DFT results

DD-r2SCANH predicts that HgZn₅Te₆ (space group P4̄m2, No. 115) has a calculated largest gap near E_F of 1.781 eV and a calculated E_LUMO − E_HOMO of 1.781 eV. GGA-PBEsol predicts that MgCd₂SSe₂ (space group P3m1, No. 156) has a lowest optical phonon frequency at Γ (imaginary shown as negative) of 54.95 1/cm. WC predicts that Mg2HgZnSe2S2 (space group C2) has a calculated electronic band gap of 1.36 eV. GGA-PBEsol predicts that the (101) Pd₃ZnIn₂ surface (space group P4/mmm, No. 123) (6.0 Å film) has a work function φ of 4.35 eV. vdW-DF2 predicts that the (010) CoCuInBi surface (space group Pmc2₁, No. 26) (11.0 Å film) has a work function φ of 4.32 eV. HSE gives a Mn substitutional on Cu (MnCu) in θ-Al₂Cu (25% Mn) a density of states within about 0.4 eV of the Fermi energy of 0.318 states/eV per atom, a spin polarization near the Fermi level of -12.15 %, a M_tot per cell of 3.867 Bohr magnetons and a max. atomic spin moment m_s of 3.774 Bohr magnetons. GGA-PBEsol predicts that the (010) Sc₆GeSe₂S₃ surface (space group C2/m, No. 12) (5.6 Å film) has a work function φ of 3.08 eV. vdW-DF3-opt2 gives the (010) Sc₂Ni₂Si surface (space group C2/c, No. 15) (10.0 Å film) (remark: doubtful: it includes the strain energy of another functional's geometry) a surface energy σ of 1.91 J/m^2. MACE-MPA-0 (machine-learned potential) gives Ti substituting for V (site 3 of 3) in VWN2 (space group P3m1) (1 in 12) a substitutional energy of -1.33 eV. rVV10+SOC gives UReB₄ (space group Cmmm, No. 65) a density of states within about 0.4 eV of the Fermi energy of 0.657 states/eV per atom. OFR2 predicts that Sb substituting for Si in Ti6Ge2Si (space group P31m) (1 in 6) (remark: doubtful: it includes the strain energy of another functional's geometry) has a substitutional energy of 1.36 eV. HISS gives BaGdCl₅ (space group C2/c, No. 15) a calculated largest gap near E_F of 5.896 eV, a calculated E_LUMO − E_HOMO of 5.896 eV and a max. atomic spin moment m_s of 7.001 Bohr magnetons. r²SCAN predicts that the (10-10) surface of Ru2CoAl3 (space group P-3m1) (10.8 Å film) has a density of states within about 0.2 eV of the Fermi energy of 0.683 states/eV per atom. HSE gives GeSi3C3Sn (space group Pm) a density of states within about 0.4 eV of the Fermi energy of 0.037 states/eV per atom. GGA-PBEsol gives the (112̄0) SrNiGe₂ surface (space group R3̄m, No. 166) (6.0 Å film) a surface energy σ of 0.97 J/m^2. HSE predicts that the (311) surface of CaF2 (space group Fm-3m) (9.8 Å film) has an electron affinity χ of 1.21 eV. GGA-PBEsol predicts that the (010) BaAg₅Ga₂ surface (space group Immm, No. 71) (11.3 Å film) has a work function φ of 3.71 eV. PET-MAD-S 1.6 (machine-learned potential) gives the (112̄0) Hf₂ZrC₂N surface (space group P3̄m1, No. 164) (4.9 Å film) a surface energy σ of 3.68 J/m^2. PET-OMat-S (machine-learned potential) gives the (10-10) surface of Ca2MgIn6 (space group P-3m1) (11.1 Å film) a surface energy σ of 0.42 J/m^2. HSE06+D3(BJ) predicts that GaS (space group C2/m, No. 12) has a calculated electronic band gap of 2.75 eV. Experimentally, GaS (beta, hexagonal layered, P63/mmc) has a band gap of 2.62 eV (single crystal, 10 K, optical transmission). vdW-DF3-opt1 gives ordered Cd₀.₈Zn₀.₂S₀.₂Te₀.₈ (space group Imm2, No. 44) an average electron effective mass of 0.06 m_0. PET-OMat-S (machine-learned potential) gives a S substitutional on N (SN) in MnCN₂ (space group R3̄m, No. 166) (1 in 16) a substitutional energy of 2.06 eV. rMGGAC gives a neutral Sb vacancy (VSb) in filled skutterudite Co₄SnSb₁₂ (34-atom cell) a density of states within about 0.4 eV of the Fermi energy of 0.203 states/eV per atom. HSEsol predicts that Y₄Ru₃Rh (space group P4/mmm, No. 123) has a density of states within about 0.4 eV of the Fermi energy of 0.468 states/eV per atom.